| Crystal | Space group | System | measured | Method | Result |
|---|---|---|---|---|---|
| AlAsInSb | Pmm2, no. 25 | - | - | r²SCAN | density 4.890 g/cm³; mean distance to the nearest neighbour 2.590 Å; lattice constant a 4.305 Å; lattice constant b 4.352 Å; lattice constant c 6.135 Å; mean distance from the Sb site to its 4 nearest neighbours 2.720 Å |
| Be3HgS2Te2 | P3m1, no. 156 | - | - | GGA-PBEsol | density 5.421 g/cm³; mean distance to the nearest neighbour 2.291 Å; lattice constant a 3.440 Å; lattice constant c 16.35 Å; mean distance from the Be site to its 4 nearest neighbours 2.237 Å |
| MgNiO6Ti2 | R3, no. 146 | - | - | GGA-PBEsol | density 4.563 g/cm³; mean distance to the nearest neighbour 1.900 Å; lattice constant a 5.019 Å; lattice constant c 13.75 Å; mean distance from the Mg site to its 6 nearest neighbours 2.085 Å |
| zirconium disulfide | P63/mmc, no. 194 | - | ZrS2 (P-3m1): density 3.82 g/cm³ (pycnometry) | PBE+D3(BJ) | density 3.980 g/cm³; mean distance to the nearest neighbour 2.576 Å; lattice constant a 3.541 Å; lattice constant c 11.94 Å; shortest distance from Zr to another atom 2.576 Å |
| HgPb2SeTe2 | P3m1, no. 156 | - | - | GGA-PBEsol | density 6.684 g/cm³; mean distance to the nearest neighbour 2.885 Å; lattice constant a 4.555 Å; lattice constant c 13.12 Å; mean distance from the Pb site to its 4 nearest neighbours 3.067 Å |
| FeMnSn4 | I422, no. 97 | - | - | GGA-PBEsol | density 8.803 g/cm³; mean distance to the nearest neighbour 2.719 Å; lattice constant a 6.467 Å; lattice constant c 5.282 Å; mean distance from the Sn site to its 15 nearest neighbours 3.160 Å |
| hcp nickel | P63/mmc, no. 194 | initial structure: hcp | a = 2.5, c = 4.09 Å (α, hcp); Ni (Fm-3m): density 8.902 g/cm³ (99.95% pure) | GGA-PBEsol | density 9.375 g/cm³; mean distance to the nearest neighbour 2.444 Å; lattice constant a 2.444 Å; lattice constant c 4.020 Å; shortest distance from Ni to another atom 2.444 Å |
| Al6CoNiRu | P3m1, no. 156 | - | - | GGA-PBEsol | density 4.585 g/cm³; mean distance to the nearest neighbour 2.436 Å; lattice constant a 4.013 Å; lattice constant c 9.881 Å; mean distance from the Al site to its first shell of neighbours 2.660 Å |
| CdMg5Te6 | C2, no. 5 | - | - | LDA | density 5.379 g/cm³; mean distance to the nearest neighbour 2.864 Å; lattice constant a 7.203 Å; lattice constant b 4.206 Å; lattice constant c 20.39 Å; β of the conventional cell 92.64 ° |
| α-tin | - | under uniaxial strain of +0.8% in the [001] direction | unstrained Sn (α-Sn, Fd-3m): density 5765 kg/m³ (274 K) | GGA-PBE | density 5.333 g/cm³; mean distance to the nearest neighbour 2.885 Å; shortest distance from Sn to its first shell of neighbours 2.885 Å; longest distance from Sn to its first shell of neighbours 2.885 Å; mean transverse strain -0.265 % |
| dinickel silicide | Pnma, no. 62 | - | density 7.23 g/cm³ (orthorhombic), a = 5.001, b = 3.727, c = 7.054 Å (powder, Guinier X-ray diffraction, on the paper's own axes) | GGA-PBEsol | density 7.581 g/cm³; mean distance to the nearest neighbour 2.301 Å; lattice constant a 4.916 Å; lattice constant b 3.700 Å; lattice constant c 7.008 Å; mean distance from the Ni site to its 13 nearest neighbours 2.521 Å |
| 15R-ZnS | R3m | - | a = 3.82, c = 46.8 Å (15R, hexagonal axes); ZnS (phase not stated): density 4.08 g/cm³ | r²SCAN | density 4.137 g/cm³; mean distance to the nearest neighbour 2.333 Å; lattice constant a 3.808 Å; lattice constant c 46.72 Å; shortest distance from Zn to another atom 2.332 Å |
| O5S5Ta4 | P-1, no. 2 | - | - | GGA-PBEsol | density 4.915 g/cm³; mean distance to the nearest neighbour 2.058 Å; lattice constant a 5.617 Å; lattice constant b 6.077 Å; lattice constant c 10.01 Å; mean distance from the Ta site to its first shell of neighbours 1.943 Å |
| HfN2Zr | P-6m2, no. 187 | - | - | GGA-PBEsol | density 10.67 g/cm³; mean distance to the nearest neighbour 2.258 Å; lattice constant a 3.143 Å; lattice constant c 5.414 Å; mean distance from the Zr site to its 6 nearest neighbours 2.275 Å |
| SiSn | P63mc, no. 186 | input structure: variant 2 in space group P63mc | - | GGA-PBEsol | density 4.530 g/cm³; mean distance to the nearest neighbour 2.592 Å; lattice constant a 4.233 Å; lattice constant c 13.87 Å; shortest distance from Sn to another atom 2.590 Å |
| ZnHgSeTe | R3m | - | - | GGA-PBE | density 6.526 g/cm³; mean distance to the nearest neighbour 2.645 Å; lattice constant a 4.377 Å; lattice constant c 21.74 Å; mean distance from the Zn site to its 4 nearest neighbours 2.629 Å |
| AsCd2P3Sn2 | Fmm2, no. 42 | - | - | r²SCAN | density 5.005 g/cm³; mean distance to the nearest neighbour 2.556 Å |
| LiMg6GaO8 | P4/mmm | - | - | GGA-PBEsol | density 3.930 g/cm³; mean distance to the nearest neighbour 2.024 Å; lattice constant a 4.193 Å; lattice constant c 8.421 Å; mean distance from the Ga site to its 6 nearest neighbours 2.033 Å |
| MnFe2Pt4Pd5 | Pmmm | - | - | GGA-PBEsol | density 14.40 g/cm³; mean distance to the nearest neighbour 2.703 Å; lattice constant a 3.840 Å; lattice constant b 3.840 Å; lattice constant c 11.57 Å; mean distance from the Pd site to its 12 nearest neighbours 2.719 Å |
| Ba2TaZrO6 | P4/mmm | - | - | GGA-PBEsol | density 7.590 g/cm³; mean distance to the nearest neighbour 2.217 Å; lattice constant a 4.123 Å; lattice constant c 8.274 Å; mean distance from the Zr site to its 6 nearest neighbours 2.083 Å |
| Ti5Si3 | P63/mcm | - | density 4.32 g/cm³ (pycnometry), a = 7.42, c = 5.15 Å (hexagonal, reaction product grain in brazed joint, slight oxygen content, electron diffraction) | GGA-PBE | density 4.341 g/cm³; mean distance to the nearest neighbour 2.566 Å; lattice constant a 7.465 Å; lattice constant c 5.130 Å; mean distance from the Ti site to its first shell of neighbours 2.900 Å |
| Mo5N6Ti | P-3m1, no. 164 | - | - | GGA-PBE | density 8.470 g/cm³; mean distance to the nearest neighbour 2.149 Å; lattice constant a 2.893 Å; lattice constant c 16.55 Å; mean distance from the Mo site to its 6 nearest neighbours 2.186 Å |
| As2Cu3Pd | P-4m2, no. 115 | - | - | LDA | density 8.863 g/cm³; mean distance to the nearest neighbour 2.435 Å; lattice constant a 3.765 Å; lattice constant c 5.907 Å; mean distance from the Pd site to its 12 nearest neighbours 2.609 Å |
| IrRu | P4/mmm, no. 123 | - | - | GGA-PBEsol | density 17.78 g/cm³; mean distance to the nearest neighbour 2.682 Å; lattice constant a 2.682 Å; lattice constant c 3.806 Å; mean distance from the Ru site to its 12 nearest neighbours 2.685 Å |